## Sn₃Ge₈Pb in #156
MACE-MPA-0 (machine-learned potential) results
softest optical mode frequency at q = 0 (negative if unstable): 27.22 cm⁻¹

## TiZn in #129, at the lattice parameters of TiAg
PET-MAD-S 1.6 (machine-learned potential) results
softest optical mode frequency at q = 0 (negative if unstable): 99.25 cm⁻¹

## M-YTaO₄, ε_[100] = +3%, uniaxial
PBE0 results
softest optical mode frequency at q = 0 (negative if unstable): 99.51 cm⁻¹

## Pb₅Se₄Te in #166, external pressure of 4 GPa
PBEsol results
softest optical mode frequency at q = 0 (negative if unstable): 38.49 cm⁻¹

## Pd₂PtSn in #123, -1.5% biaxial strain parallel to (001)
vdW-DF2 results
softest optical mode frequency at q = 0 (negative if unstable): 66.70 cm⁻¹

## SrCaN₄ in #5
HSE03 results
softest optical mode frequency at q = 0 (negative if unstable): 131.0 cm⁻¹

## Heusler Ni₂MgSb
PBEsol results
softest optical mode frequency at q = 0 (negative if unstable): 107.4 cm⁻¹
electron-phonon mass enhancement parameter λ: 0.529
electron mean free path at 300 K: 6.816 nm

## VTaC in #160
PBEsol results
softest optical mode frequency at q = 0 (negative if unstable): 206.3 cm⁻¹

## CoZn₅ in #155
HISS results
softest optical mode frequency at q = 0 (negative if unstable): 103.4 cm⁻¹

## LiLaS₂ in #141
PET-OMat-S (machine-learned potential) results
softest optical mode frequency at q = 0 (negative if unstable): -44.22 cm⁻¹

## MnFeIn2 in Fm-3m
HSE06 results
softest optical mode frequency at q = 0 (negative if unstable): 102.2 cm⁻¹

## TiRhNiCu in #47, at the lattice parameters of HfRhNiCu
HSE06 results
softest optical mode frequency at q = 0 (negative if unstable): 84.08 cm⁻¹

## Ca3YLu2Ir6 in Cmmm
PET-OMat-S (machine-learned potential) results
softest optical mode frequency at q = 0 (negative if unstable): 62.18 cm⁻¹

## Cd₃Cu in #123
PBEsol results
softest optical mode frequency at q = 0 (negative if unstable): 53.44 cm⁻¹

## HfCuZn in Immm
PET-OMAD-S (machine-learned potential) results
softest optical mode frequency at q = 0 (negative if unstable): 43.34 cm⁻¹

## TiMo2B4 in Immm
PET-OMAD-S (machine-learned potential) results
softest optical mode frequency at q = 0 (negative if unstable): 178.2 cm⁻¹

## Ga₂AlAs₃ in #156, +1.2% biaxial strain parallel to (0001)
PBEsol results
softest optical mode frequency at q = 0 (negative if unstable): 37.77 cm⁻¹

## Ba₂ZnSn in #225
PBEsol results
softest optical mode frequency at q = 0 (negative if unstable): 60.08 cm⁻¹

## CsTlTiF₆ in #149
PBEsol results
softest optical mode frequency at q = 0 (negative if unstable): -33.17 cm⁻¹
average ε∞: 2.364
directionally averaged long-wavelength refractive index: 1.538

## PdInNiSn₂ in #156
PBEsol results
softest optical mode frequency at q = 0 (negative if unstable): 64.04 cm⁻¹

## TaVGa in #74
HSE12s results
softest optical mode frequency at q = 0 (negative if unstable): 115.4 cm⁻¹

## Zr₂NbVN₄ in #156
MACE-MPA-0 (machine-learned potential) results
softest optical mode frequency at q = 0 (negative if unstable): 103.2 cm⁻¹

## D022 VPd3 in I4/mmm, -2% biaxial strain in the (001) plane
MACE-MPA-0 (machine-learned potential) results
softest optical mode frequency at q = 0 (negative if unstable): 123.7 cm⁻¹

## In4GaN5 in R3m
r²SCAN results
softest optical mode frequency at q = 0 (negative if unstable): 53.80 cm⁻¹
average lattice thermal conductivity at 300 K: 51.76 W/(m·K)
phonon thermal conductivity perpendicular to the c-axis at 300 K: 57.66 W/(m·K)
isotopically pure lattice thermal conductivity κ_pure at 300 K, averaged over x, y and z: 52.54 W/(m·K)
lab value: In0.80Ga0.20N (alloy, P63mc): thermal conductivity 5.3 W/(m K) (film, 723 nm, 295 K, time-domain thermoreflectance)

## TiPdGe in #216
r²SCAN results
softest optical mode frequency at q = 0 (negative if unstable): 205.1 cm⁻¹

## CdZn₃STe₃ in #160
r2SCAN+D3(BJ)-ATM results
softest optical mode frequency at q = 0 (negative if unstable): 48.82 cm⁻¹
average ε∞: 7.295
directionally averaged long-wavelength refractive index: 2.701

## Cu₂ZrTe₃ in #12, external pressure of 6 GPa
r²SCAN results
softest optical mode frequency at q = 0 (negative if unstable): 43.29 cm⁻¹

## SrPb2Bi in P4/mmm
PBEsol results
softest optical mode frequency at q = 0 (negative if unstable): 39.01 cm⁻¹

## MgZn₄STe₄ in #82
r²SCAN results
softest optical mode frequency at q = 0 (negative if unstable): 64.77 cm⁻¹
average ε∞: 6.864
directionally averaged long-wavelength refractive index: 2.620
birefringence (ne − no): -0.009

## Hf₂ZrN in #65
MACE-MPA-0 (machine-learned potential) results
softest optical mode frequency at q = 0 (negative if unstable): 77.70 cm⁻¹

## Sr₂YBiO₆ in #12
r²SCAN results
softest optical mode frequency at q = 0 (negative if unstable): 71.60 cm⁻¹
average ε∞: 4.134
directionally averaged long-wavelength refractive index: 2.033

## HfTe in #109, [110], [001] shear strain component = +6.75%
rev-vdW-DF2 results
softest optical mode frequency at q = 0 (negative if unstable): 89.32 cm⁻¹